Computed values

Task: estimate the DFT (PBEsol) result for Pb3PSb (P2) (P2 order).
Answer: crystal density 7.588 g/cm³, average nearest-neighbor distance 2.933 Å, a-axis lattice constant 7.119 Å, unit-cell parameter b 6.778 Å, lattice parameter c 10.83 Å and interaxial angle β in the conventional cell 103.4 degrees

Task: estimate the DFT-LDA result for Ti₅Ge₃ (P6₃/mcm).
Answer: near-Fermi-level density of states (DOS, window half-width ≈ 0.4 eV) 0.738 states/eV per atom

Q: What does DFT (PBE) give for PtK₃O₂ (P4₂/mnm) (remark: doubtful)?
A: The near-Fermi-level density of states (DOS, window half-width ≈ 0.4 eV) is 0.744 states/eV per atom.

Q: What does PET-MAD-S 1.6 (machine-learned potential) give for AgMg₃ (P6₃/mmc)?
A: The volume is 19.9 Å^3/atom.

Q: What does DFT (PBE) give for elemental sulfur (Pmma)?
A: The near-Fermi-level density of states (DOS, window half-width ≈ 0.4 eV) is 0.430 states/eV per atom.

Q: What does r2SCAN+rVV10 give for GaCuAsCl (R3m)?
A: The near-Fermi-level density of states (DOS, window half-width ≈ 0.2 eV) is 0.222 states/eV per atom.

Q: What does DFT-LDA give for Hf3TiS4Se4 (P3m1) (remark: doubtful: the gap is so narrow that the bands may be crossed or inverted)?
A: The calculated min. direct gap is 0.171 eV.

Task: estimate the PET-OMat-S (machine-learned potential) result for platinum dialuminide (Fm-3m) (on the lattice of PtIn2).
Answer: bulk modulus K 27 GPa

Task: estimate the HSEsol result for Mo₂S₃Se (P3m1) (+3% uniaxial strain along [1-100], other dimensions held).
Answer: calculated bandgap 1.03 eV
Measurements on Mo2S3Se (alloy, P63/mmc) find an optical gap of 1.79 eV (1 layer, photoluminescence).

Q: What does Stillinger-Weber (force field) give for a nanosheet of tungsten(IV) sulfide (+2% biaxial strain in its plane)?
A: The strain energy per atom is 10.52 meV/atom and the mean in-plane 2D stress (positive = tensile) is 2.849 N/m.

Task: estimate the DFT (PBE) result for lithium hexachloroniobate (R-3).
Answer: lowest ω_opt(Γ) (< 0 if imaginary) 68.40 1/cm

Q: What does PET-OMat-S (machine-learned potential) give for CrMoC2 (P4/mmm)?
A: The C44 is 95.49 GPa.

Task: estimate the PBE0 result for ZnMg₃Si₄N₈ (P1).
Answer: calculated bandgap 5.95 eV

Task: estimate the rev-vdW-DF2 result for Ga₃AlP₂Sb₂ (Cm).
Answer: formation energy from the elements -0.01 eV per atom

Q: What does DFT-LDA give for Ni₃Co₃Fe₂ (Pmc2₁) (+5.4% shear strain between [001] and [010])?
A: The magnetization M is 1.42 Bohr magnetons per atom.

Q: What does DFT-LDA give for AlCo₂V (Fm-3m)?
A: The magnetization M is 0.49 Bohr magnetons per atom.
In experiments on AlCo2V (Fm-3m), the net moment is 0.487 μB/atom.

Q: What does revPBE+D3(BJ) give for AlIn₂As₂Sb (Imm2) (+0.75% shear strain between [010] and [001])?
A: The calculated bandgap is 0.00 eV.

Q: What does DFT (PBEsol) give for Al₂Ir (I4/mmm)?
A: The volume is 14.1 Å^3/atom.

Q: What does LDA (VWN) give for multilayer Ti₃C₂ MXene (remark: doubtful)?
A: The near-Fermi-level density of states (DOS, window half-width ≈ 0.2 eV) is 0.290 states/eV per atom.

Task: estimate the rev-vdW-DF2 result for cubic palladium diselenide (+3% biaxial strain in the (010) plane).
Answer: volume 20.6 Å^3/atom
In the lab, unstrained PdSe2 (Pbca) shows a volume of 21.20 Å³/atom (diffraction).

Task: estimate the HSE06@PBE result for Ga3P2As (P3m1) (-1.6% biaxial strain in the (0001) plane).
Answer: calculated bandgap 1.86 eV

Q: What does PBE+U give for GaNi₂OsO₆ (P2₁/c)?
A: The magnetization M is 0.00 Bohr magnetons per atom.

Q: What does DFT (r2SCAN) give for FeB-type TiSi (Pnma) (-3.6% uniaxial strain along [010])?
A: The calculated bandgap is 0.00 eV.
Experimentally, unstrained TiSi (Pnma) has a band gap of 0 eV (metallic, no gap).

Task: estimate the revTPSS result for AlScMgO₄ (R3m) (+1.5% biaxial strain in the (0001) plane).
Answer: calculated min. direct gap 4.093 eV